Calculated properties

formula; space group; system; theory; remark; result; observed
Zr6CO2; P-31m; (10-10) slab, 14.6 Å thick film; HSE; -; calculated band gap E_g 0.00 eV; -
MgAl2S4; I-42m; -; SCAN; -; CBM effective mass 0.45 m0; -
MgLa3Zn4; R-3m; -; GGA-PBEsol; -; enthalpy of formation -0.24 eV per atom; -
NiBi; Cmcm; (100) surface, 9.2 Å film; MS-PBEl; -; E_vac − E_F 4.30 eV; -
ScSe2; -; Ti_Sc center in a sheet, substituted fraction x = 1/12; HSE; -; ionization potential (IP) 6.02 eV; -
At; Cmce; sheet, 4 layers; r²SCAN+D3(BJ)-ATM; -; ionization potential (IP) 5.82 eV; -
Hf2ZrIn3; -; (010) film, about 13 Å thick ({110} on the underlying tetragonal axes), with Sn for the outermost In; GGA-PBEsol; doubtful; N(E) within ~0.2 eV of E_F 0.648 states/eV per atom; -
PbAl2O4; Ama2; -; r²SCAN; -; volume per atom 14.2 Å³/atom; volume = 14.14 Å³/atom (diffraction)
CdHg2SSe2; Cmc2_1; (100) slab, 19.2 Å thick film; HSE; -; surface formation energy 0.13 J m⁻²; -
CoIrCu4In6; C2/m; -; PET-OMat-S (machine-learned potential); -; "G_H 14.38 GPa; Hill-averaged Young's modulus 41.07 GPa; maximum zone-centre vibrational frequency of the computational cell 167.9 cm^-1; ν_H 0.428; isotropic aggregate V_P 3.419 km/s; v_t (polycrystal) 1.210 km/s"; -
Ti6C2N; P4_2/mnm; (100) slab, 5.0 Å thick film; HISS; -; E_vac − E_F 2.94 eV; -
A15 Nb3Ge; -; -; SCAN; -; N(E) within ~0.4 eV of E_F 1.056 states/eV per atom; -
RuPtNi2Al2; -; (110) thin film, approximately 8 Å thick, with Ag on the outermost Al sites; r²SCAN; -; total magnetic moment per atom 0.20 Bohr magnetons per atom; -
VP4; C2/m; (001) slab, 9.8 Å thick film; r²SCAN; -; E_vac − E_F 5.26 eV; -
La2FeAlO6; I4/m; (100) slab, 10.8 Å thick film; GGA-PBEsol; not the ground state; total magnetic moment per atom 0.50 Bohr magnetons per atom; -
Hf2TiC3; P-3m1; B_C center (site 3 of 4), substituted fraction x = 1/24; r²SCAN; -; substitution energy E_sub 1.54 eV; -